compound & symmetry & case & expt. & method & remark & result \\
\hline
Sn$_5$GeSi$_{10}$ & P2, no. 3 & +2% biaxial strain in the (100) plane & - & DFT (r2SCAN) & - & volume per atom 25 Å³ per atom \\
MnCoPt & I4mm & +1.5% biaxial strain in the (100) plane & - & DFT-PBEsol & - & average DOS within approximately ±0.4 eV of the Fermi level 1.182 states/eV per atom; largest local magnetic moment (spin contribution) 2.884 Bohr magnetons; E$_{strain}$ 0.054 meV/atom; average in-plane stress (σ$_{xx}$ + σ$_{yy}$)/2 (tensile > 0) 0.627 GPa \\
MgZnO2 & P3m1 & P3m1 order with 50% unlike pairs & - & rigid-ion Morse (force field) & - & volume per atom 12 Å³ per atom \\
beta′-AgZn & - & - & - & vdW-DF & - & average DOS within approximately ±0.2 eV of the Fermi level 0.260 states/eV per atom; average v$_F$ 13.97 10⁵ m/s \\
TiPd & R-3m, no. 166 & - & - & AM05 & doubtful & average DOS within approximately ±0.2 eV of the Fermi level 1.267 states/eV per atom \\
berthierite (FeSb$_2$S$_4$) & - & - & volume 21.77 Å³/atom (diffraction) & DFT (r2SCAN) & doubtful & volume per atom 20 Å³ per atom \\
rock-salt GeSe & Fm-3m & - & GeSe (Pnma): volume 22.91 Å³/atom (diffraction) & r2SCAN+rVV10 & - & volume per atom 22 Å³ per atom \\
Ni & Fm-3m & no spin & - & AM05 & doubtful: the average over energy may be far from the value at the Fermi level itself, and can even change the other way & average DOS within approximately ±0.4 eV of the Fermi level 2.122 states/eV per atom \\
Ga5AlN6 & Cm & -1.2% biaxial strain in the (001) plane & - & GFN1-xTB (tight binding) & - & E$_{strain}$ 2.537 meV/atom; average in-plane stress (σ$_{xx}$ + σ$_{yy}$)/2 (tensile > 0) -2.659 GPa \\
Sc$_2$Al$_3$BN$_6$ & P3m1, no. 156 & - & - & DFT-PBE & - & ρ 3.273 g/cc; average nearest-neighbor distance ⟨d$_{NN}$⟩ 1.848 Å; cell parameter a 3.192 Å; c lattice constant 15.28 Å; mean distance d$_{avg}$ of the 4 nearest atoms from the Sc site 2.041 Å \\
Ti2SiGe & Pmmm & -3% biaxial strain in the (001) plane & - & DFT-PBE & - & cell parameter a 3.552 Å; cell length b 3.674 Å; c lattice constant 4.636 Å; ρ 5.392 g/cc; average nearest-neighbor distance ⟨d$_{NN}$⟩ 2.555 Å; shortest center-to-vertex distance in the Si coordination polyhedron 2.555 Å \\
SnSiO4 & Cmmm & +1% biaxial strain in the (001) plane, other dimensions held & - & PBE0@PBE & - & theoretical minimum direct band gap 4.500 eV \\